When PtCdAg$_{2}$ (space group P$\bar{6}$m2) is calculated with DFT (PBEsol), the bulk modulus is 137 GPa. We ran MS2 on YRu$_{2}$Ga$_{3}$ (space group P6/mmm) and found that its volume is 16.7 Å³ per atom. We ran hybrid DFT (HSE06) on NiCuAl$_{2}$ (space group I$\bar{4}$m2) and found that its volume is 12.6 Å³ per atom. When Hf$_{2}$Ti$_{2}$O (space group P4/mmm) (uniaxially strained by +2% along [110]) is calculated with DFT (r2SCAN), the mean transverse strain is -0.409 %. When GaAl5P3Bi3 (space group Pmm2) is calculated with DFT (r2SCAN) (remark: without LO-TO splitting), the top optical phonon is 412 cm⁻¹. When FeCuN (space group P4/nmm) (12 GPa) is calculated with DFT (PBEsol), the net moment is 0.52 μB per atom. When aluminum selenide (Al$_{2}$Se$_{3}$) (space group Cc) (+1% (001) biaxial strain) is calculated with r²SCAN+rVV10, the calculated band gap is 2.50 eV. In experiments on unstrained Al2Se3 (Cc), the band gap is 3.1 eV. We ran PET-OMAD-S (machine-learned potential) on ordered Ga$_{0.75}$Al$_{0.25}$P$_{0.25}$As$_{0.75}$ (space group Pmm2) and found that its volume is 22.1 Å³ per atom. When Nb$_{3}$In (space group Cmmm) is calculated with hybrid DFT (HSE06) (remark: doubtful: it includes the strain energy of another functional's geometry), the energy of formation is -0.01 eV per atom. We ran GW (G0W0@r²SCAN) on MgZn5CdSe7 (space group Cm) and found that its calculated band gap is 2.50 eV. We ran hybrid DFT (HSE06) on ScAg$_{5}$ (space group F$\bar{4}$3m) (remark: doubtful: the k-mesh, or the interpolation on it, may be too coarse) and found that its density of states within about 0.2 eV of the Fermi level is 0.532 states/eV per atom. When ilmenite-type zinc metastannate (space group R$\bar{3}$) (uniaxial [0001] strain of +3.6%, laterally clamped) is calculated with HISS, the calculated band gap is 4.53 eV. As measured, unstrained ZnSnO3 (R-3) has a band gap of 3.7 eV (powder, optical absorption).